{"formula": "Hf₃N₄", "sg": "R3̄m", "xc": "TASK", "calculated lowest direct bandgap [eV]": 2.375, "lab value": "Hf3N4 (I-43d): band gap 2.05 eV (soft X-ray absorption and emission spectroscopy)"}
{"formula": "PdAg₃N", "sg": "Pm3̄m", "xc": "LDA", "DOS near E_F (about ±0.2 eV) [states/eV per atom]": 0.131}
{"formula": "Sc₃SnO", "sg": "Pm3̄m", "xc": "vdW-DF3-opt2", "atomic volume [Å³/atom]": 17}
{"formula": "Cd₂HgS₂Te", "sg": "Imm2", "case": "+3% (010) biaxial strain", "xc": "LDA", "lowest zone-centre optic mode frequency (negative when imaginary) [cm^-1]": 30.24}